First-principles data

At the PBEsol+D3(BJ) level, SrCd<sub>2</sub>As<sub>2</sub> (No. 164) (at the lattice parameters of SrCu<sub>2</sub>As<sub>2</sub>) shows a calculated min. direct gap of 0.155 eV.

According to PBE+SOC, cubic HfO2 (Fm-3m) has a V/N of 10.9 Å3/atom. Experimentally, it has a volume of 11.15 Å³/atom (diffraction).